First-principles data

Compound, Space group, System, Method, Remark, Result, experimental value
ordered Ba0.5Ca0.5TiO3, P4/mmm, -, DFT (PBEsol), -, atomic volume 12 Å^3/atom, -
TiWO5, Pmn2_1, -, r²SCAN+rVV10, doubtful: it includes the strain energy of another functional's geometry, E_form -2.7 eV/atom, -
CoFe, R-3m, -, r2SCAN meta-GGA, doubtful: it includes the strain energy of another functional's geometry, energy difference ΔE with respect to the P21/m phase 141.2 meV atom⁻¹, -
B2 TaRu, Pm-3m, -, TPSS, doubtful: it includes the strain energy of another functional's geometry, E_form -0.3 eV/atom, -
β-PtO2, Pnnm, +2.4% biaxial strain in the (001) plane, GW (G0W0 from PBEsol), -, computed band-gap energy 1.0 eV, "PtO2 (P-3m1): band gap 1.3 eV (film, optical)"
Zn7S4Se3, R3m, -, optB88-vdW, -, effective mass of electrons 0.13 m_e, -
Ga7P4Sb3, Cm, "33% unlike-species pairs, Cm ordering", PBE+D4, doubtful: it includes the strain energy of another functional's geometry, E_form -0.2 eV/atom, -
merenskyite (PdTe2), -, -, MACE-MPA-0 (machine-learned potential), -, lowest Γ-point phonon frequency excluding acoustic modes (imaginary reported as negative) 63.96 cm⁻¹, -
ordered Si0.5Sn0.5, Pmma, -1.2% biaxial strain parallel to (100), DFT (PBEsol), -, atomic volume 26 Å^3/atom, -
B4Ge, R-3m, -, PET-OMat-S (machine-learned potential), -, incompressibility 134 GPa, -
YLuF6, P2/m, -, DFT (PBE), -, atomic volume 15 Å^3/atom, -
Ag3SI, R3, -, PBE+D3(BJ), -, atomic volume 23 Å^3/atom, volume 23.27 Å³/atom (diffraction)
Li2BiAsCl12, P-1, -, HSE06@PBE, -, computed E_g (direct) 1.511 eV, -
LiRhPtBi, F-43m, at 3 GPa, rSCAN, -, computed band-gap energy 0.0 eV, -
smithsonite (ZnCO3), R-3c, -, DFT (PBE), -, effective mass of electrons 0.66 m_e, -
InAlN2, P3m1, -, HSE06@PBE, -, computed band-gap energy 1.6 eV, "Al0.5In0.5N (alloy, wurtzite, P63mc): optical gap 2.56 eV (film, sputtered on sapphire, degenerate n-type 10^20-10^21 cm-3, Burstein-Moss shifted)"
FeCoPtNi, Pmmm, at 1.5 GPa, WC, -, DOS within ~0.2 eV of E_F 0.705 states/eV per atom; spin polarisation near the Fermi level -50.46 %; maximum spin magnetic moment on a single atom 2.841 μ_B, -
Zr2TaNb2N5, R3m, -, PET-MAD-S 1.6 (machine-learned potential), -, E_form -1.5 eV/atom, -
W2MoO9, Cmmm, -, PET-OMAD-S (machine-learned potential), -, lowest Γ-point phonon frequency excluding acoustic modes (imaginary reported as negative) -305.8 cm⁻¹, -
ordered Ga0.5Al0.5N, R3m, -, PET-MAD-S 1.6 (machine-learned potential), -, lowest Γ-point phonon frequency excluding acoustic modes (imaginary reported as negative) 186.7 cm⁻¹, -
Hf4PdCd, C2/m, uniaxially strained by -3% along [010], DFT (PBE), -, maximum distance from Cd to its first-shell neighbors 3.247 Å; average lateral strain 0.994 %, -
MnFeP2S6, -, 2D sheet, DFT (PBE), -, maximum spin magnetic moment on a single atom 4.058 μ_B, -
Sc3InN4, P4/mmm, "+2% uniaxial strain along [100], other dimensions held", DFT (PBEsol), without LO-TO splitting, top zone-centre optical mode 609 cm⁻¹, -
Sr2TiSnO6, I4/m, +2.4% biaxial strain parallel to (001), DFT (PBE), -, atomic volume 13 Å^3/atom, -